DFT results

formula & symmetry & case & measured & theory & remark & result \\
\hline
tetragonal BaTiO$_3$ & P4mm & +1.5% biaxial strain in the (100) plane & BaTiO3 (P4mm): band gap = 3.1 eV (undoped, approximate) & GLLB-SC & - & calculated E$_g$ 3.82 eV \\
Mg$_3$GeO$_4$ & Cm & - & - & rev-vdW-DF2 & - & average Mg-site bond length (4 nearest neighbors) 2.017 Å \\
InGaAsBi & Pmm2 & -1.2% biaxial strain in the (100) plane & - & PBE & doubtful & electronic density of states near the Fermi level (within about 0.2 eV) 0.081 states/eV per atom \\
Sr$_2$RuTaO$_6$ & P4/mmm & +1.6% biaxial strain in the (001) plane, other dimensions held & - & r2SCAN & - & calculated E$_g$ 0.00 eV \\
NaPt$_3$Al & P6/mmm & +2% uniaxial strain along [0001] & - & PBE & - & cell volume per atom 17.7 A^3/atom \\
In$_2$SiGeO$_7$ & Cm & -0.8% uniaxial strain along [001] & - & PBEsol & - & conduction-band effective mass 0.29 m₀ \\
HfZr2Nb2C2N3 & Imm2 & +2.4% uniaxial strain along [100] & - & SCAN & - & electronic density of states near the Fermi level (within about 0.2 eV) 0.312 states/eV per atom \\
ZrVO$_4$ & Pmc2$_1$ & - & - & PBEsol & - & electronic density of states near the Fermi level (within about 0.4 eV) 0.230 states/eV per atom; electron spin polarization in an energy window around E$_F$ 76.07 %; highest spin moment of any atom 0.724 μ_B \\
VTaO4 & Cmmm & at 15 GPa & - & PBEsol & - & electronic density of states near the Fermi level (within about 0.2 eV) 0.549 states/eV per atom; electron spin polarization in an energy window around E$_F$ 85.98 %; highest spin moment of any atom 1.580 μ_B \\
CoNi$_3$Ge$_2$Si$_2$ & Pm & - & - & PBE & - & cell volume per atom 12.9 A^3/atom \\
rock-salt CaS & - & +2.4% biaxial strain in the (111) plane, other dimensions held & unstrained CaS (Fm-3m): highest zone-centre phonon = 229 cm⁻¹ (single crystal, infrared reflection) & PBE & without LO-TO splitting & ω$_{max}$(Γ) 192 cm⁻¹ \\
Ta$_3$NbV$_2$N$_6$ & P321 & -0.8% biaxial strain in the (0001) plane & - & PET-OMat-S (machine-learned potential) & - & strain energy 2.610 meV atom⁻¹; average in-plane stress (tensile positive) -4.955 GPa \\
ScIn$_2$GaN$_4$ & Cm & - & - & GW (G₀W₀@PBE) & - & calculated E$_g$ 1.68 eV \\
L10 NiFe & P4/mmm & - & a = 2.533, c = 3.582 Å (tetrataenite, X-ray diffraction); NiFe (tetrataenite, P4/mmm): density = 8.28 g/cm³ & PBEsol & - & a 2.467 Å; cell length c 3.534 Å; ρ 8.842 g/cc; mean nearest-neighbour (NN) spacing 2.467 Å; shortest Ni–X distance (X in the first shell) 2.467 Å; d$_{max}$ from Ni to its first coordination shell 2.483 Å \\
Cd$_2$HgS$_3$ & Imm2 & -2.25% biaxial strain in the (001) plane & - & r2SCAN & without LO-TO splitting & ω$_{max}$(Γ) 293 cm⁻¹ \\
ordered Zr$_{0.5}$Hf$_{0.5}$O$_2$ & P2$_1$/m & at 6 GPa & - & PBEsol & - & calculated E$_g$ 4.14 eV \\
Sm2O2Te & I4/mmm & - & - & r2SCAN & - & electronic density of states near the Fermi level (within about 0.2 eV) 1.265 states/eV per atom; electron spin polarization in an energy window around E$_F$ 88.03 %; highest spin moment of any atom 4.966 μ_B \\
YScGaN$_3$ & P3m1 & - & - & SevenNet-l3i5 (machine-learned potential) & - & cell volume per atom 12.1 A^3/atom \\
Ag & Fm-3m & - & density = 10.5 g/cm³ (bulk), a = 4.08 Å (cubic, 300 K) & PBEsol & - & ρ 10.76 g/cc; mean nearest-neighbour (NN) spacing 2.866 Å; a 4.053 Å; average Ag-site bond length (12 nearest neighbors) 2.866 Å \\
Li$_2$TaNbO$_6$ & R3 & at 1.5 GPa & - & LDA & doubtful & conduction-band effective mass 1.15 m₀ \\
ordered AlP$_{0.5}$As$_{0.5}$ & Pm & - & - & PET-OMat-S+D3(BJ) (machine-learned potential) & - & cell volume per atom 21.5 A^3/atom \\
Ga$_7$N$_4$As$_3$ & R3m & - & - & PET-OMAD-S (machine-learned potential) & - & heat of formation -0.15 eV per atom \\
Li$_2$AuGa & F$\bar{4}$3m & - & volume = 14.81 Å³/atom (diffraction) & PBE & - & cell volume per atom 15.3 A^3/atom \\
HfVO4 & Pc & -3% biaxial strain in the (001) plane & - & HSE06 & - & net magnetization 0.17 μB/atom \\
Hf$_2$VRu$_3$Si$_3$ & Amm2 & - & - & PBEsol & - & cell volume per atom 14.6 A^3/atom \\
InAlO$_3$ & R$\bar{3}$c & - & - & MACE-MPA-0+D3(BJ) (machine-learned potential) & - & cell volume per atom 10.0 A^3/atom \\
HfZrI$_4$Cl$_4$ & P2 & - & - & LDA & doubtful & conduction-band effective mass 2.22 m₀ \\
MgHfTa$_2$O$_8$ & P2 & - & - & r2SCAN & - & calculated E$_g$^dir 4.515 eV \\
Y$_3$AlO$_6$ & R3 & - & - & PBEsol & - & calculated E$_g$ 4.49 eV \\
BaAl$_2$TiO$_6$ & R32 & - & - & PBEsol & - & cell volume per atom 10.8 A^3/atom \\
ZrTaW2Si8 & C222 & -1% uniaxial strain along [100] & - & PBEsol & - & cell volume per atom 14.2 A^3/atom \\
V$_2$NbN$_3$ & P$\bar{6}$ & +1.5% biaxial strain in the (0001) plane & - & rSCAN & - & cell volume per atom 10.3 A^3/atom \\